We ran r2SCAN on calcium aluminum telluride (Ca3Al2Te6) (space group No. 146) and found that its a-axis lattice constant is 8.666 Å, its lattice constant c is 19.49 Å, its mass per unit volume is 3.693 g/cm3 and its avg. NN distance r_NN is 2.741 Å.
When AgCuHgGeSe4 (space group I-4) is calculated with r2SCAN, the a-axis lattice constant is 5.919 Å, the lattice constant c is 11.33 Å, the mass per unit volume is 6.361 g/cm3, the avg. NN distance r_NN is 2.466 Å, the minimum first-shell distance around Ag is 2.626 Å and the distance from Ag to its farthest first-shell neighbor is 2.626 Å.
We ran r2SCAN on LaAu4Ag2 intermetallic (space group No. 139) and found that its a-axis lattice constant is 7.236 Å, its lattice constant c is 5.406 Å, its mass per unit volume is 13.40 g/cm3 and its avg. NN distance r_NN is 2.835 Å.
We ran r2SCAN on Sc2ZrIn intermetallic (space group No. 25) and found that its a-axis lattice constant is 3.368 Å, its unit-cell parameter b is 4.354 Å, its lattice constant c is 6.317 Å, its mass per unit volume is 5.305 g/cm3 and its avg. NN distance r_NN is 3.114 Å.
When CaMg2Bi2 intermetallic (space group No. 164) (at 2 gigapascals) is calculated with r2SCAN, the a-axis lattice constant is 4.680 Å, the lattice constant c is 7.565 Å, the mass per unit volume is 5.863 g/cm3, the avg. NN distance r_NN is 2.954 Å, the minimum first-shell distance around Ca is 3.258 Å and the distance from Ca to its farthest first-shell neighbor is 3.258 Å. In the lab, CaMg2Bi2 (Al2CaSi2 type, P-3m1) at ambient pressure shows a density of 5.8 g/cm³ (direct density measurement). In the lab, CaMg2Bi2 (CaAl2Si2 type, trigonal, P-3m1) at ambient pressure shows a = 4.733, c = 7.678 Å (300 K, neutron powder diffraction).
When Ag4CuIn intermetallic (space group No. 156) is calculated with PBEsol, the a-axis lattice constant is 2.928 Å, the lattice constant c is 13.57 Å, the mass per unit volume is 10.05 g/cm3 and the avg. NN distance r_NN is 2.773 Å.
When CaC2-type BaO2 is calculated with PBEsol, the a-axis lattice constant is 3.773 Å, the lattice constant c is 6.752 Å, the mass per unit volume is 5.849 g/cm3, the avg. NN distance r_NN is 1.864 Å and the d_min(Ba–any atom) is 2.637 Å. As measured, BaO2 (I4/mmm) has a = 3.78 Å (diffraction) and a density of 5.43 g/cm³ (tetragonal).
When Hf2Mn3Ir intermetallic (space group No. 166) (biaxially strained by -3% in the (11-20) plane) is calculated with r2SCAN (remark: not the ground state), the a-axis lattice constant is 5.036 Å, the lattice constant c is 12.25 Å, the mass per unit volume is 12.98 g/cm3, the avg. NN distance r_NN is 2.646 Å, the minimum first-shell distance around Mn is 2.499 Å and the distance from Mn to its farthest first-shell neighbor is 3.006 Å.
We ran r2SCAN on magnesium zinc nitride (Mg2ZnN2) (space group No. 139) (at 16 gigapascals) and found that its a-axis lattice constant is 2.996 Å, its lattice constant c is 11.86 Å, its mass per unit volume is 4.428 g/cm3, its avg. NN distance r_NN is 1.920 Å, its minimum first-shell distance around Zn is 1.800 Å and its distance from Zn to its farthest first-shell neighbor is 1.800 Å.
We ran r2SCAN on Ga2SeTe2 (space group No. 44) (at 4 gigapascals) and found that its a-axis lattice constant is 4.035 Å, its unit-cell parameter b is 11.93 Å, its lattice constant c is 5.622 Å, its mass per unit volume is 5.811 g/cm3, its avg. NN distance r_NN is 2.441 Å and its minimum first-shell distance around Te is 2.602 Å.
When SnHf2SSe5 (space group No. 156) (uniaxial strain ε = +1.6% along [11-20]) is calculated with r2SCAN+D3(BJ), the a-axis lattice constant is 3.760 Å, the lattice constant c is 18.48 Å, the mass per unit volume is 6.563 g/cm3, the avg. NN distance r_NN is 2.647 Å, the minimum first-shell distance around Sn is 2.685 Å and the distance from Sn to its farthest first-shell neighbor is 2.705 Å.
When Mg2STe (space group R3m) is calculated with r2SCAN, the a-axis lattice constant is 4.269 Å, the lattice constant c is 21.11 Å, the mass per unit volume is 3.115 g/cm3 and the avg. NN distance r_NN is 2.539 Å.
When TiF2Cl2 (space group No. 13) (at 4.5 gigapascals) is calculated with r2SCAN+D3(BJ), the a-axis lattice constant is 4.779 Å, the unit-cell parameter b is 7.293 Å, the lattice constant c is 4.765 Å, the mass per unit volume is 3.147 g/cm3, the avg. NN distance r_NN is 1.986 Å and the mean distance d_avg of the 2 nearest atoms from the Ti site is 1.873 Å.
We ran r2SCAN on Sn3Ge2C (space group I-4m2) (+1% uniaxial strain along [001]) and found that its a-axis lattice constant is 4.058 Å, its lattice constant c is 17.60 Å, its mass per unit volume is 5.881 g/cm3, its avg. NN distance r_NN is 2.465 Å, its minimum first-shell distance around Sn is 2.337 Å and its distance from Sn to its farthest first-shell neighbor is 2.600 Å.
We ran r2SCAN on Y2RuNiZn intermetallic (space group No. 44) (biaxially strained by +2% in the (001) plane) and found that its a-axis lattice constant is 4.196 Å, its unit-cell parameter b is 8.427 Å, its lattice constant c is 5.506 Å, its mass per unit volume is 6.874 g/cm3, its avg. NN distance r_NN is 2.623 Å and its minimum first-shell distance around Zn is 2.554 Å.
When zinc phosphide (Zn2P) (space group No. 12) is calculated with PBEsol (remark: doubtful), the a-axis lattice constant is 5.442 Å.
We ran HSE06 on Cd5S4Se (space group R3m) (at 2 GPa) and found that its a-axis lattice constant is 4.151 Å, its lattice constant c is 50.91 Å, its mass per unit volume is 5.045 g/cm3, its avg. NN distance r_NN is 2.531 Å, its minimum first-shell distance around S is 2.516 Å and its distance from S to its farthest first-shell neighbor is 2.531 Å.
When BiTeBr (space group P21/m) is calculated with HSE06+D3, the a-axis lattice constant is 7.336 Å, the unit-cell parameter b is 4.281 Å, the lattice constant c is 7.501 Å, the mass per unit volume is 6.283 g/cm3, the avg. NN distance r_NN is 3.033 Å and the conventional unit cell angle β is 110.9 degrees. Experiment gives BiTeBr (P3m1) a density of 6.65 g/cm³ (experimental density).
We ran r2SCAN on half-Heusler SnIrNb and found that its a-axis lattice constant is 6.205 Å, its mass per unit volume is 11.23 g/cm3 and its avg. NN distance r_NN is 2.687 Å. In the lab, it shows a = 6.178 Å.
When MnCuGa intermetallic (space group No. 194) (biaxially strained by +0.8% in the (11-20) plane) is calculated with r2SCAN, the a-axis lattice constant is 4.182 Å, the lattice constant c is 5.471 Å, the mass per unit volume is 7.591 g/cm3, the avg. NN distance r_NN is 2.514 Å, the minimum first-shell distance around Cu is 2.403 Å and the distance from Cu to its farthest first-shell neighbor is 2.788 Å.
When NiCu3In2 intermetallic (space group No. 164) is calculated with r2SCAN, the a-axis lattice constant is 4.282 Å, the lattice constant c is 5.418 Å, the mass per unit volume is 9.244 g/cm3 and the avg. NN distance r_NN is 2.618 Å.
When BaAl2O4 (space group P6322) is calculated with HSE06, the a-axis lattice constant is 5.209 Å, the lattice constant c is 8.887 Å, the mass per unit volume is 4.060 g/cm3, the avg. NN distance r_NN is 1.909 Å, the minimum first-shell distance around O is 1.741 Å and the distance from O to its farthest first-shell neighbor is 1.751 Å. Experiment gives BaAl2O4 (P6322) a = 5.224, c = 8.777 Å (diffraction). Experiment gives BaAl2O4 (P63) a density of 3.99 g/cm³.
When Ti2MoNi (space group Cmmm) is calculated with r2SCAN, the a-axis lattice constant is 4.396 Å, the unit-cell parameter b is 4.400 Å, the lattice constant c is 6.032 Å, the mass per unit volume is 7.127 g/cm3, the avg. NN distance r_NN is 2.662 Å and the mean bond length at the Ti site for 14-fold coordination is 2.843 Å.
We ran r2SCAN on calcium oxide (CaO3) (space group No. 41) and found that its a-axis lattice constant is 5.656 Å, its unit-cell parameter b is 6.080 Å, its lattice constant c is 5.607 Å, its mass per unit volume is 3.034 g/cm3, its avg. NN distance r_NN is 1.676 Å and its minimum first-shell distance around Ca is 2.365 Å.
We ran r2SCAN on LaYGaAl intermetallic (space group No. 38) and found that its a-axis lattice constant is 4.199 Å, its unit-cell parameter b is 4.517 Å, its lattice constant c is 11.37 Å, its mass per unit volume is 4.996 g/cm3 and its avg. NN distance r_NN is 2.899 Å.
We ran r2SCAN on BaCaAg2Sn2 intermetallic (space group No. 44) (biaxially strained by -0.75% in the (100) plane) and found that its a-axis lattice constant is 4.945 Å, its unit-cell parameter b is 7.888 Å, its lattice constant c is 8.404 Å, its mass per unit volume is 6.389 g/cm3, its avg. NN distance r_NN is 2.996 Å and its minimum first-shell distance around Sn is 2.839 Å.
When CdZn2Te3 (space group C2221) is calculated with r2SCAN, the a-axis lattice constant is 6.279 Å, the unit-cell parameter b is 18.72 Å, the lattice constant c is 6.258 Å, the mass per unit volume is 5.652 g/cm3 and the avg. NN distance r_NN is 2.682 Å.
We ran r2SCAN on ZrNbGe2Sb2 (space group P4mm) and found that its a-axis lattice constant is 3.773 Å, its lattice constant c is 8.483 Å, its mass per unit volume is 7.878 g/cm3 and its avg. NN distance r_NN is 2.805 Å.
We ran r2SCAN on hexagonal La2O3 (space group No. 164) (uniaxial strain ε = -1.5% along [11-20]) and found that its a-axis lattice constant is 3.949 Å, its lattice constant c is 6.151 Å, its mass per unit volume is 6.595 g/cm3, its avg. NN distance r_NN is 2.428 Å, its minimum first-shell distance around La is 2.361 Å and its distance from La to its farthest first-shell neighbor is 2.788 Å. As measured, unstrained La2O3 (P-3m1) has a density of 6560 kg/m³. As measured, unstrained La2O3 (hexagonal, P-3m1) has a = 3.937, c = 6.13 Å.
We ran HSE06+D3 on SbSeCl (space group C2/m) (+1% biaxial strain in the (100) plane) and found that its a-axis lattice constant is 12.70 Å, its unit-cell parameter b is 3.982 Å, its lattice constant c is 8.697 Å, its mass per unit volume is 4.576 g/cm3, its avg. NN distance r_NN is 2.664 Å and its minimum first-shell distance around Se is 2.598 Å.
We ran r2SCAN on δ-Al3Pd2 (space group No. 164) (biaxially strained by -1% in the (11-20) plane) and found that its a-axis lattice constant is 4.188 Å, its lattice constant c is 5.123 Å, its mass per unit volume is 6.216 g/cm3, its avg. NN distance r_NN is 2.511 Å, its minimum first-shell distance around Pd is 2.505 Å and its distance from Pd to its farthest first-shell neighbor is 2.920 Å. Experimentally, unstrained Al3Pd2 (D5_13, P-3m1) has a = 4.219, c = 5.161 Å. Experimentally, unstrained Al3Pd2 (P-3m1) has a density of 6.132 g/cm³ (X-ray).
When orthorhombic RuB2 (biaxially strained by +1% in the (100) plane) is calculated with r2SCAN, the a-axis lattice constant is 2.850 Å, the unit-cell parameter b is 4.689 Å, the lattice constant c is 4.079 Å, the mass per unit volume is 7.476 g/cm3, the avg. NN distance r_NN is 1.938 Å and the minimum first-shell distance around B is 1.822 Å. As measured, RuB2 (orthorhombic layered, puckered boron honeycomb, Pmmn) has a = 4.645, b = 2.865, c = 4.046 Å (powder x-ray diffraction, on the paper's own axes). As measured, unstrained RuB2 (Pmmn) has a density of 7.567 g/cm³ (X-ray).